Simulation summary

| formula | space group | system | expt. | method | result |
|---|---|---|---|---|---|
| RhUB4 | Pbam, orthorhombic | - | - | r2SCAN | ρ 10.31 g/cm3; energy relative to the most stable decomposition products 15 meV per atom; cohesive energy 6.49 eV per atom; density of states at the Fermi energy 0.39 per eV per atom |
| titanium borate (TiBO3) | C2/c, monoclinic | - | TiBO3 (R-3c): volume = 9.42 Å³/atom (diffraction) | r2SCAN+U | mean atomic volume 9 Å³/atom |
| MgB2C2 | Pnnm, orthorhombic | - | - | r2SCAN | net magnetic moment μ 0.0 μ_B/atom |
| hafnium triiodide (HfI3) | P-62m, hexagonal | - | - | HSE06 | E_form -1.0 eV per atom |
| SnHgCs2 | P1, triclinic | - | - | r2SCAN | E_form -0.3 eV per atom |
| OsAgF6 | P42/mcm, tetragonal | - | - | r2SCAN | E_form -1.9 eV per atom |
| MnRbOF | Cc, monoclinic | - | - | r2SCAN | calculated smallest direct gap 1.97 eV |
| KTaP2O8 | C2/m, monoclinic | - | - | r2SCAN | mean atomic volume 15 Å³/atom |
| WTa2 | I4/mmm, tetragonal | - | - | r2SCAN | calculated energy gap 0.0 eV |
| ordered ZrMoI2.5Cl4.5 | P1, triclinic | - | - | r2SCAN+U | ρ 3.43 g/cm3 |
| Ru2LaKO6 | R32, rhombohedral | transition: Curie | - | PBE linear response, Monte Carlo | T_C (linear response) 169 K |
| Ba5Se4 | I4/m, tetragonal | - | - | r2SCAN+rVV10 | net magnetic moment μ 0.0 μ_B/atom |
| CoCsO2 | I41/amd, tetragonal | - | - | r2SCAN+U | net magnetic moment μ 0.0 μ_B/atom |
| CsTl3CO3Cl2 | Pm, monoclinic | - | - | r2SCAN+rVV10 | mean atomic volume 24 Å³/atom |
| Al2Mn2La | I4/mmm, tetragonal | - | - | r2SCAN | ρ 4.76 g/cm3; cohesive energy 3.80 eV per atom; density of states at the Fermi energy 0.514 per eV per atom |
| MgZn3Te4 | P-43m | - | - | r2SCAN | E_form -0.7 eV per atom |
| CrCsS2 | R-3m, rhombohedral | - | - | r2SCAN | calculated energy gap 1.7 eV |
| Fe3Te | P4/nmm | - | - | r2SCAN+rVV10 | mean atomic volume 18 Å³/atom |
| Pt3CoKO8 | Cm, monoclinic | without spin polarization | - | r2SCAN | mean atomic volume 12 Å³/atom |
| Na2Pd2In | C2/c | - | - | r2SCAN | net magnetic moment μ 0.0 μ_B/atom |
| VCo2O4 | I41/amd, tetragonal | - | - | r2SCAN+U | energy relative to the most stable decomposition products 47 meV per atom |
| BiRb5O5 | P1, triclinic | - | - | r2SCAN | ρ 4.80 g/cm3; energy relative to the most stable decomposition products -6 meV per atom; cohesive energy 3.19 eV per atom |
| ordered RbI0.8Br0.2 | Amm2, orthorhombic | - | - | r2SCAN | ρ 3.21 g/cm3; energy relative to the most stable decomposition products 38 meV per atom; cohesive energy 2.75 eV per atom |
| cinnabar mercury telluride | P3121, trigonal | - | HgTe (F-43m): volume = 33.50 Å³/atom (diffraction) | rev-vdW-DF2 | mean atomic volume 31 Å³/atom |